Calculated properties

DFT (PBEsol) predicts that AuNiPdSn (P3m1) (+1.2% biaxial strain in the (11-20) plane) has a strain perpendicular to the (11-20) plane of -2.090 %.
DFT (PBE) gives cubic ordered CdSe0.75S0.25 (#221) (keeping the Sn4Se3S lattice) (remark: doubtful) an electronic DOS in a window of about ±0.2 eV centered on the Fermi energy of 0.180 states/eV per atom.
DFT-LDA predicts that Heusler Co2MnSi has a volume per atom of 10 A^3/atom. In experiments on it, the volume is 11.09 Å³/atom (diffraction).
WC gives a sheet of TaSe2 an electronic DOS in a window of about ±0.2 eV centered on the Fermi energy of 0.601 states/eV per atom.
DFT (PBEsol) gives ThCo2 (Fd-3m) a mass density of 12.91 g cm⁻³, a mean nearest-neighbour (NN) spacing of 2.660 angstrom, a lattice parameter a of 7.114 angstrom and a ⟨d⟩ from the Co site to its 6 NNs of 2.515 angstrom.
PET-OMat-S (machine-learned potential) gives Ti5RhAl10 (P4mm) a formation energy from the elements of -0.5 eV per atom.
GW (G₀W₀@PBEsol) predicts that orthorhombic ordered Hf0.25Ti0.75O2 (#21) has a computed minimum direct energy gap of 3.829 eV.
GFN1-xTB (tight binding) predicts that rhombohedral ordered Ge0.7Si0.3 (#160) (P = 0.5 GPa) has a volume per atom of 23 A^3/atom.
WC gives alpha-HFeO2 (biaxially strained by +2% in the (010) plane) a net magnetic moment μ of 0.0 Bohr magnetons per atom.
GLLB-SC predicts that trigonal Cd4Zn2SeS5 (#156) has an effective mass of electrons of 0.16 m_0.
PET-MAD-S 1.6+D3(BJ) (machine-learned potential) predicts that scheelite ZrGeO4 has a volume per atom of 10 A^3/atom. Measurements on ZrGeO4 (I41/a) find a volume of 10.41 Å³/atom (diffraction).
DFT (PBE) predicts that orthorhombic GeSb2SeTe3 (#44) has a formation energy from the elements of 0.0 eV per atom.